Computed values

HfNBr (Pmmn); HSE06@PBE; theoretical E$_g$ 3.34 eV
HfTaS2Te2 (P2/m, #10), 2D slab, 3L; DFT-LDA; theoretical E$_g$ 0.00 eV
(0 1 0)-oriented Ag$_2$Cd surface (Immm), 8.3 Å film; vdW-DF-cx; theoretical E$_g$ 0.00 eV
ordered Ba$_{0.5}$Sr$_{1.5}$S$_3$ (Imm2); WC; theoretical E$_g$ 1.18 eV
TaNbTe8 (P422); GGA-PBEsol; theoretical E$_g$ 0.00 eV
(11$\bar{2}$0)-oriented 2H-AlN surface, 9.4 Å film; r2SCAN meta-GGA; theoretical E$_g$ 3.53 eV [experiment: bulk AlN (2H, P63mc): band gap 6.2 eV (300 K)]
AlInGaB$_3$N$_3$P$_3$ (P3); HSEsol; theoretical E$_g$ 1.31 eV
4H-SnS$_2$ (P6$_3$mc), two-dimensional structure, 4 layers; HSE06@PBE; theoretical E$_g$ 2.03 eV [experiment: bulk SnS2 (4-layer polytype, P63mc): band gap 2.22 eV (optical absorption)]